Computed values

HSE06 gives tetragonal SiS2 [I-42d] (+1.2% shear strain between [110] and [001]) a theoretical minimum direct band gap of 4.409 eV, a strain energy of 0.329 meV atom⁻¹ and a shearing stress (τ) of 0.389 GPa.
mBEEF predicts that C10H8BrNO2S [P-1] has a theoretical minimum direct band gap of 4.040 eV.
WC predicts that HgMg₅Se₄Te₂ [P3m1] has a theoretical minimum direct band gap of 0.809 eV.
PBE0@PBE predicts that bismuth bromide (BiBr₃) [P2₁/c] (ε_[010] = +1%, uniaxial) has a theoretical minimum direct band gap of 4.114 eV.
sX-LDA gives Br₃F [Cmc2₁] (at 4 gigapascals) a theoretical minimum direct band gap of 2.497 eV.
HSE06+D3(BJ) gives C10H18Br2N4S2Sn [P-1] a theoretical minimum direct band gap of 4.579 eV.
HSE06 predicts that MgPbHg2Te4 [I-42m] has a theoretical minimum direct band gap of 1.587 eV and a reciprocal of the direction-averaged inverse hole effective mass of 0.546 m₀.
Measurements on unstrained AgCd2GaS4 (Pmn21) find a band gap of 2.15 eV (300 K). HSE06 predicts that wurtz-stannite AgCd₂GaS₄ (ε_[001] = -2.4%, uniaxial) has a theoretical minimum direct band gap of 2.322 eV.
evGW@r²SCAN gives ScTiO₃ [Pmn2₁] a theoretical minimum direct band gap of 0.912 eV.
r²SCAN-L predicts that InGaB₂As₄ [Cm] has a theoretical minimum direct band gap of 0.322 eV.
PBEsol+D3 predicts that C₁₂H₁₄N₄O₆Hg [P-1] has a theoretical minimum direct band gap of 2.217 eV.
MS-B86bl gives Zn₆Hg₂S₆TeSe [Imm2] a theoretical minimum direct band gap of 0.881 eV.